First-principles data

DFT (PBEsol) gives AlGa4P4As in Imm2 ((001) biaxial strain, ε = -1.6%) an effective mass of electrons of 0.35 m₀.

Experiment gives unstrained Ni3TeO6 (R3) an ordered moment of 2.03 μB (for Ni, neutron powder diffraction). DFT (PBE) predicts that Ni3TeO6 in R3 ((0001) biaxial strain, ε = +2%) has a maximum local spin moment of 1.587 μB.

DFT (PBEsol) predicts that TaAl3O7 in C222_1 (remark: doubtful) has a hole eff. mass (directional harmonic avg.) of 1.831 m₀.

DFT (PBE) gives HfZr3O8 in P-4m2 (remark: doubtful: it includes the strain energy of another functional's geometry) an E_form of -3.4 eV per atom.

PET-OMat-S (machine-learned potential) gives Al3N2P in P3m1 an E_form of -0.9 eV per atom.

In experiments on unstrained PbS (Fm-3m), the highest zone-centre phonon is 65.04 cm⁻¹ (300 K, zone-centre TO phonon). PET-OMat-S (machine-learned potential) gives galena (PbS) in Fm-3m (-1.5% biaxial strain in the (001) plane) (remark: without LO-TO splitting) an ω_max(Γ) of 76 1/cm.

DFT (PBE) predicts that CdHg2SeTe2 in Imm2 has an E_form of -0.3 eV per atom.

PBE+U predicts that CoIr3O6 in Cmmm has a cell length a of 7.189 Å, a lattice parameter b of 10.13 Å and a lattice parameter c of 3.165 Å.

r²SCAN+rVV10 gives SnPbSSe in P-6m2 (at 1 GPa) a cell length a of 3.814 Å, a lattice parameter c of 21.24 Å, a crystal density of 5.424 g cm⁻³, an average distance from each atom to its closest neighbor of 2.678 Å, a shortest bond length from Sn to its first coordination sphere of 2.704 Å and a maximum first-shell Sn–neighbour separation r_max of 2.704 Å.

PET-MAD-S 1.6+D3(BJ) (machine-learned potential) gives w-BN a frequency of the lowest Γ-point optical mode (negative values denote imaginary frequencies) of 463.6 1/cm.

Measurements on C (diamond, Fd-3m) find a band gap of 5.45 eV (undoped). TPSS predicts that C in R-3m (+2.4% biaxial strain in the (0001) plane, other dimensions held) has a calculated VBM–CBM gap of 0.0 eV.

In experiments on unstrained TiBaO3 (Pm-3m), the band gap is 3.41 eV (thermal gap from high-temperature equilibrium conductivity (above 600 C), conductivity minimum vs PO2). HSE03 gives cubic TiBaO3 in Pm-3m (-1.2% uniaxial deformation along [111]) a calculated VBM–CBM gap of 2.9 eV.

PBEsol+D3 gives Ga3AlO6 in Cm an effective mass of electrons of 0.25 m₀.

DFT-LDA predicts that CoIrMo2 in P3m1 has a DOS within ~0.2 eV of EF of 0.978 states/eV per atom, a ⟨vF⟩ of 3.503 10⁵ m/s, a degree of spin polarisation around EF of -19.09 % and a maximum local spin moment of 0.684 μB.

AM05 predicts that TaSiC2 in P3m1 ((0001) in-plane biaxial strain of +1.5%, no out-of-plane cell relaxation) has a strain energy of 7.956 meV per atom and a half-trace of the in-plane stress tensor (compression negative) of 6.971 GPa.

PET-OMat-S (machine-learned potential) gives InYSi2O7 in C2 (-1% uniaxial deformation along [001]) a strain energy of 0.491 meV per atom and a uniaxial tensile stress (negative in compression) of -1.202 GPa.

Experimentally, SiO2 (amorphous) has an electron mass of 0.5 m_e (film, tunnelling effective mass, thermally grown thin oxide, Fowler-Nordheim tunnelling). DFT (PBE) gives alpha-quartz SiO2 in P3_121 ((0001) in-plane biaxial strain of +1.5%, no out-of-plane cell relaxation) an effective mass of electrons of 0.50 m₀.

Experiment gives SiC (P63mc) a bulk modulus of 220 GPa (4H, 300 K). GFN1-xTB (tight binding) gives 4H-SiC (initial symmetry P63mc) a bulk modulus B0 of 204 GPa.

In the lab, SrF2 (Fm-3m) shows an electronic permittivity of 2.07 (on a single crystal). r2SCAN meta-GGA predicts that cubic SrF2 in Fm-3m (+0.5% biaxial strain in the (110) plane) has a frequency of the lowest Γ-point optical mode (negative values denote imaginary frequencies) of 215.2 1/cm and a mean clamped-ion dielectric constant of 2.155.

In the lab, AlAs (zinc blende, F-43m) shows a highest zone-centre phonon of 363 cm⁻¹ (Raman). GFN1-xTB (tight binding) gives wurtzite AlAs (remark: without LO-TO splitting) an ω_max(Γ) of 343 1/cm.

DFT (PBE) predicts that NbTaN2 in Imm2 ((100) biaxial strain, ε = -1%) has a calculated VBM–CBM gap of 0.0 eV.

WC gives IrRh in Pmmm (-1.5% uniaxial strain along [001]) a DOS within ~0.2 eV of EF of 1.105 states/eV per atom.

DFT (PBEsol) gives Ta3FeS6 in P6322 (-1.5% uniaxial strain along [0001]) a total magnetic moment per atom of 0.0 μB/atom.

r2SCAN meta-GGA predicts that RuNbO4 in Cmmm has a V/N of 11 A^3/atom.

HSE06@PBE predicts that SnGeSi2O8 in P1 ((001) biaxial strain, ε = +2.4%) has a calculated VBM–CBM gap of 5.0 eV.

DFT-LDA gives Ni6Ir2GeSi7 in Pm (remark: doubtful: it includes the strain energy of another functional's geometry) an E_form of -0.6 eV per atom.

DFT (PBEsol) predicts that SrHfBi2Sb4 in P4/mmm has a V/N of 27 A^3/atom.

PBE+U predicts that V2CrCuO8 in C2/m has a V/N of 12 A^3/atom.

When TiSrO3 (cubic perovskite, Pm-3m) at ambient pressure is measured, the band gap is 3.1 eV. GLLB-SC predicts that cubic TiSrO3 in Pm-3m (at 4 GPa) has a calculated VBM–CBM gap of 4.0 eV.

DFT (PBE) gives MoWN2 in P6_3/mmc a frequency of the lowest Γ-point optical mode (negative values denote imaginary frequencies) of 75.33 1/cm.

r2SCAN meta-GGA gives Al2Mg in P-3m1 (in the CdAl2 lattice) (remark: doubtful) a DOS within ~0.2 eV of EF of 0.336 states/eV per atom.

GFN1-xTB (tight binding) predicts that SnSi7 in P3m1 ((0001) biaxial strain, ε = -1%) has a V/N of 23 A^3/atom.